Calculated properties

| crystal | space group | system | functional | remark | highest zone-center phonon [cm-1] | experiment |
|---|---|---|---|---|---|---|
| IrCuAl$_2$ | #123 | external pressure of 4 GPa | PET-MAD-S 1.6 (machine-learned potential) | without LO-TO splitting | 396 | - |
| LaGdO3 | P3m1 | - | MACE-MPA-0 (machine-learned potential) | without LO-TO splitting | 458 | - |
| CoCuGa2 | Pmn21 | - | PET-OMat-S (machine-learned potential) | without LO-TO splitting | 253 | - |
| wurtzstannite AZTS | - | - | DFT (PBEsol) | without LO-TO splitting | 344 | - |
| ordered In$_{0.4}$Al$_{0.6}$P$_{0.4}$As$_{0.6}$ | #160 | - | DFT (PBEsol) | without LO-TO splitting | 424 | - |
| NaTl-type lithium aluminide | - | - | MACE-MPA-0 (machine-learned potential) | without LO-TO splitting | 353 | - |
| InGaAlP$_3$ | #44 | - | DFT (PBEsol) | without LO-TO splitting | 426 | - |
| tricadmium diphosphide (Cd$_3$P$_2$) | #164 | - | DFT (PBEsol) | without LO-TO splitting | 236 | - |
| Fe3CoB4 | Imm2 | - | MACE-MPA-0 (machine-learned potential) | without LO-TO splitting | 772 | - |
| Li$_2$AgIn | #225 | - | DFT-LDA | without LO-TO splitting | 414 | - |
| Al$_5$P$_4$Bi | #82 | - | PET-OMat-S (machine-learned potential) | without LO-TO splitting | 413 | - |
| ordered ScIn$_{0.5}$Al$_{0.5}$O$_3$ | #146 | - | DFT (PBEsol) | without LO-TO splitting | 656 | - |
| Ag3Sn | Pm-3m | - | MACE-MPA-0 (machine-learned potential) | without LO-TO splitting | 118 | - |
| full-Heusler TaCo$_2$Sn | - | - | DFT (PBEsol) | without LO-TO splitting | 202 | - |
| Si$_2$CO$_2$ | #119 | - | MACE-MPA-0+D3(BJ) (machine-learned potential) | doubtful: it relaxed to a cell whose proportions differ from the given one's by over 8%; without LO-TO splitting | 742 | - |
| cubic diamond (carbon) | - | external pressure of 1.5 GPa | DFT (PBEsol) | without LO-TO splitting | 1310 | C (diamond, Fd-3m) at ambient pressure: highest zone-centre phonon = 1332 cm⁻¹ (single crystal, T2g, Raman) |
| Ruddlesden-Popper Ba2PbO4 | I4/mmm | at 10 GPa | DFT (PBE) | without LO-TO splitting | 639 | - |
| B1 lithium chloride | - | (001)-plane biaxial strain: -1% | PBE+D3(BJ) | without LO-TO splitting | 250 | LiCl (Fm-3m): highest zone-centre phonon = 201 cm⁻¹ (film, far-infrared transmission) |
| BAl$_3$P$_2$As$_2$ | #156 | - | DFT (PBEsol) | without LO-TO splitting | 673 | - |
| MnFe2 | P-3m1 | -1.5% biaxial strain in the (0001) plane | PET-OMat-S (machine-learned potential) | without LO-TO splitting | 248 | - |
| tungsten(IV) sulfide (WS$_2$) | - | sheet, under an in-plane biaxial strain of -2% | SevenNet-0 (machine-learned potential) | without LO-TO splitting | 416 | - |
| diamond cubic Si | Fd-3m | - | GFN1-xTB (tight binding) | without LO-TO splitting | 439 | highest zone-centre phonon = 521 cm⁻¹ (diamond, Raman scattering) |
| α-tungstia | #129 | under uniaxial strain of +1% in the [110] direction | PET-MAD-S 1.6 (machine-learned potential) | without LO-TO splitting | 999 | - |
| K$_2$PdC$_2$ | #164 | - | DFT-LDA | without LO-TO splitting | 1864 | highest zone-centre phonon = 1850 cm⁻¹ (powder, Raman) |